DFT results

Sn3GeC2 (I-4m2); HSE06; volume: 19.5 Å³ per atom
K2Sb2SSe3 (P1); PBEsol; volume: 31.3 Å³ per atom
SrCaO4 (C2), (001) biaxial strain, ε = +1.5%; LDA; volume: 13.3 Å³ per atom
RuAl3 (Pm-3n); rVV10; volume: 14.9 Å³ per atom
MgScV2N (P4/mmm); HSE06; volume: 14.0 Å³ per atom
TiAu2 (I4/mmm), -1.2% biaxial strain in the (100) plane; MACE-MPA-0 (machine-learned potential); volume: 17.1 Å³ per atom [observed: unstrained TiAu2 (I4/mmm): volume = 16.74 Å³/atom (diffraction)]
MgZn3O4 (P-43m); WC; volume: 12.0 Å³ per atom
Ti2ZrNi (P4/mmm); r²SCAN; volume: 16.5 Å³ per atom
Ba2SrZr3O9 (P63/mmc); HSE06; volume: 15.1 Å³ per atom
C5H3ClN2O2 (P1), under 6 GPa pressure; rVV10; volume: 9.2 Å³ per atom [observed: C5H3ClN2O2 (P1) at ambient pressure: volume = 11.50 Å³/atom (100 K, diffraction)]
MgZn2Te3 (Imm2); optB88-vdW; volume: 30.8 Å³ per atom
Ca4N2ClI (P-6m2), under 4 GPa pressure; HSE06; volume: 19.7 Å³ per atom
Ag2Al2S2TeSe (P1); PBEsol; volume: 23.5 Å³ per atom
Si4C3Ge (P-43m), under 8 GPa pressure; r²SCAN; volume: 12.1 Å³ per atom
CaNi3ZnAl (P2/m), uniaxial [100] strain of -1.5%; BEEF-vdW; volume: 15.4 Å³ per atom
MgZnAg2 (Fm-3m); LAK; volume: 17.8 Å³ per atom [observed: volume = 16.78 Å³/atom (diffraction)]
CdZnSeTe (R3m); WC; volume: 28.8 Å³ per atom
Ti2SiGe (Amm2); LAK; volume: 15.7 Å³ per atom
Al3As2Sb (P3m1), under 1 GPa pressure; PBEsol; volume: 24.6 Å³ per atom
Ba2PbF6 (Immm), (010) biaxial strain, ε = -0.8%; SevenNet-l3i5+D3(BJ) (machine-learned potential); volume: 19.2 Å³ per atom
NaGeSb (P6_3mc); HSE06; volume: 28.0 Å³ per atom
LaRu2SiAs (I4mm), under 6 GPa pressure; HSE06; volume: 17.2 Å³ per atom
Ag2ZnTiTe4 (I-4); N12; volume: 30.2 Å³ per atom
TiMoSSe3 (P3m1); HSE06+D3(BJ); volume: 19.1 Å³ per atom